Simulation summary

optPBE-vdW predicts that a (100) slab of AlIr₂Mg₂ (Immm) (5.8 Å film) has an average DOS within approximately ±0.2 eV of the Fermi level of 0.846 states/eV per atom.

HISS gives BaCo₂Rh₂Sn₄Sr (Imma) a calculated bandgap energy of 0.0 eV.

r2SCAN+SOC predicts that a neutral selenium vacancy in S₃SeSn₄Te₄ (Cm) (48-atom cell) has an average DOS within approximately ±0.4 eV of the Fermi level of 0.253 states/eV per atom.

HSE06 predicts that AlAu₂ (Pnma) has a calculated bandgap energy of 0.0 eV. Experiment gives AlAu2 (phase not stated) a band gap of 0 eV (metallic, no gap).

PBEsol gives Nb2VMo (Fm-3m) a lowest zone-centre optic mode frequency (negative when imaginary) of 211.9 cm⁻¹.

HSE06 gives BaIn₄LaSr₂ (I4/mmm) a calculated bandgap energy of 0.0 eV.

HSE06 predicts that chlorine incorporated on the oxygen sublattice (site 3 of 4) in MgO₂Zn (Cmmm) (1 in 12) has a calculated largest Eg near the Fermi energy of 3.032 eV and a calculated electronic gap between occupied and empty levels of 0.000 eV. Measurements on MgO2Zn (alloy, P63mc) find a band gap of 4.5 eV (film).

rVV10 gives Br substituting for S in GeS2 (P42/nmc) (1 in 16) a ΔE_sub of 0.6 eV.